DFT results

cubic Cl6TeTl2 (Fm-3m, no. 225); LDA; volume per atom 25.4 Å^3/atom; vs measured: volume = 28.68 Å³/atom (diffraction)
IrMoO5 (Amm2); PBEsol; volume per atom 12.9 Å^3/atom